At the RPBE level, CaSc4O6 [#12] shows a nitrogen adsorption energy calculated with the RPBE functional of -2.74 eV. At the r2SCAN meta-GGA level, KAgHgGeS4 [I-4] shows a density of 4.73 g/cc, an E_hull (compound itself excluded from the hull) of 14 meV/atom and a cohesive energy per atom of 3.08 eV atom⁻¹. According to r2SCAN+rVV10, CsGaRhRuO6 [#20] has a formation energy per atom of -1.5 eV atom⁻¹. According to derived from HSE06, and from the study of self-trapping (r2SCAN+rVV10, with the carrier's self-interaction removed), with any spin-orbit correction, Na7Mg8CdOF23 [#6] has a computed bandgap with any SOC correction, minus the depth of the hole polaron level of 1.69 eV. According to HSE06 hybrid DFT, MgCdAlSi2N5 [P21] has a computed energy band gap of 3.9 eV. According to RPBE, NaCu6Rh9O18 [#157] (compare: mixture) has a RPBE equilibrium volume of 13.03 Å3/atom, a formation energy computed using the RPBE functional of -0.582 eV atom⁻¹ and a highest RPBE on-site magnetic moment of 0.17 μB. According to r2SCAN+rVV10, CsY30N30 [#12] has an elongation ratio of the Wulff shape of 1.08, a flatness of the Wulff polyhedron of 1.11, a fraction of the Wulff shape covered by the predominant {hkl} family of 33 %, an area-averaged γ of the equilibrium crystal shape (ECS) of 1.17 J m⁻², an E_f of a 5 nm nanoparticle of -1.759 eV atom⁻¹ and an ECS sphericity of 0.85. According to r2SCAN meta-GGA, the (130) surface of CaY2O4 [Cmcm] has a r2SCAN-calculated energy of nondissociative adsorption of CH4 of -0.19 eV. According to r2SCAN meta-GGA, Mg2Pa2O7 [#227] has a volume per atom of 13 Å3/atom. According to r2SCAN meta-GGA, CsCo6Ge8 [P6/mmm] has an incompressibility of 56 GPa. At the r2SCAN meta-GGA level, the SrRh2P4 (211) surface [#139] shows a vacuum work function of 4.3 eV. At the r2SCAN meta-GGA level, LiTa2N3 [#193] shows a magnetic moment of 0.0 Bohr magnetons per atom. At the r2SCAN+rVV10 level, ZrNb2Cl6 [#2] shows a formation energy per atom of -1.7 eV atom⁻¹. According to r2SCAN meta-GGA, La2InO2 [#139] has a density of 5.93 g/cc, an E_hull (compound itself excluded from the hull) of 20 meV/atom and a cohesive energy per atom of 5.85 eV atom⁻¹. According to r2SCAN meta-GGA, Sc4In2N3 [#164] has a density of 5.46 g/cc, an E_hull (compound itself excluded from the hull) of 61 meV/atom, a cohesive energy per atom of 5.47 eV atom⁻¹ and a N(E_F) of 0.39 per eV per atom. According to r2SCAN meta-GGA, Al17P18H3 [#8] has a volume per atom of 20 Å3/atom. At the r2SCAN meta-GGA level, Ce4PdO9 [#69] shows an incompressibility of 182 GPa. According to r2SCAN meta-GGA, GeAs [#12] has a volume per atom of 27 Å3/atom. According to r2SCAN+rVV10, WSi2N4 [#194] has a magnetic moment of 0.0 Bohr magnetons per atom. At the an estimate of Ce³⁺'s light (PBEsol ΔSCF and a learned potential's force constants, scaled to measurement) level, LiYMgB2N4 [#10] shows an estimated Ce³⁺ 5d→4f emission energy of 2.22 eV. According to r2SCAN meta-GGA, the Pt2In3 (0001) surface [#164] has a γ_surf of 0.9 J m⁻². According to HSE06 hybrid DFT, PtIn2Te2Se2 [#156] has a computed energy band gap of 0.9 eV. According to r2SCAN meta-GGA, NiSi4B28As30 [Cm] has a density of 5.08 g/cc and a cohesive energy per atom of 4.56 eV atom⁻¹. According to r2SCAN+rVV10, OsSbS [#43] has a formation energy per atom of -0.3 eV atom⁻¹.